Computed values

Within PBEsol, LiCrTe2 (P-3m1) is found to have a cell volume per atom of 22 Å³/atom.
TaNbAu6Zn4 (P4/mmm) was studied in r2SCAN, where its cell volume per atom equals 16 Å³/atom.
Within PBEsol, ScPtCuAl (F-43m) is found to have a cell volume per atom of 15 Å³/atom.
Within rev-vdW-DF2, Mo3PtS7Te (Pm) (-1.2% uniaxial strain along [100]) is found to have a cell volume per atom of 20 Å³/atom.
Nb3Ru (Cmcm) (+3% biaxial strain in the (001) plane) was studied in r2SCAN, where its cell volume per atom equals 17 Å³/atom.
Within PET-OMat-S (machine-learned potential), La2PtPd (Pmc21) is found to have a cell volume per atom of 26 Å³/atom.
Within r2SCAN, HfIrSn (F-43m) is found to have a cell volume per atom of 21 Å³/atom.
Ba2IrHgN (P4/mmm) was studied in BEEF-vdW, where its cell volume per atom equals 27 Å³/atom.
AgNi3Sn3 (Cm) was studied in PBEsol, where its cell volume per atom equals 17 Å³/atom.
Within PET-OMAD-S (machine-learned potential), Cd2Hg2ZnSe5 (I-4m2) (-1% uniaxial strain along [001]) is found to have a cell volume per atom of 27 Å³/atom.
Within PBEsol, LaRuCoSi2 (I-4m2) is found to have a cell volume per atom of 16 Å³/atom.
KAcCl4 (Fd-3m) was studied in PBEsol, where its cell volume per atom equals 30 Å³/atom.
Ir8Ni3 (C2/m) was studied in PET-OMat-S (machine-learned potential), where its cell volume per atom equals 14 Å³/atom.
rhodium (R-3m) (at 4.5 GPa) was studied in PBEsol, where its cell volume per atom equals 13 Å³/atom. When Rh (Fm-3m) at ambient pressure is measured, the volume is 13.75 Å³/atom (diffraction).
Within PET-OMat-S (machine-learned potential), In2AlGa2P4As (Cm) (-2.4% uniaxial strain along [100]) is found to have a cell volume per atom of 23 Å³/atom.
Within rev-vdW-DF2, Mo2SSe3 (P3m1) is found to have a cell volume per atom of 20 Å³/atom.
V6Cr2Mo3In (Immm) (at 9 GPa) was studied in HSE06, where its cell volume per atom equals 13 Å³/atom.
Within PBEsol, YZnGa (P-6m2) is found to have a cell volume per atom of 19 Å³/atom.
Within PET-OMAD-S (machine-learned potential), LaAuGa6 (P4/mmm) is found to have a cell volume per atom of 19 Å³/atom.
Cd5HgS3TeSe2 (Cm) was studied in PBEsol, where its cell volume per atom equals 28 Å³/atom.
Within r2SCAN, magnesium germanide (Pnma) (-0.8% biaxial strain in the (001) plane) is found to have a cell volume per atom of 20 Å³/atom.
In3Ga2P2Sb3 (C2) was studied in PBEsol, where its cell volume per atom equals 28 Å³/atom.
Within r²SCAN+rVV10, Ge2H12B2N2 (P21/c) is found to have a cell volume per atom of 9 Å³/atom.
Hf4SnS9Se (P3m1) (at 4 GPa) was studied in HSE06+D3, where its cell volume per atom equals 21 Å³/atom.